First-principles data

crystal; space group; system; measured; method; volume [Å³/atom]
body-centered cubic V; -; [111] axis strained uniaxially by +0.75%; unstrained V (Im-3m): volume 13.85 Å³/atom (300 K, diffraction); DFT (PBEsol); 13
Al4GaAs5; Imm2; -; -; OFR2; 23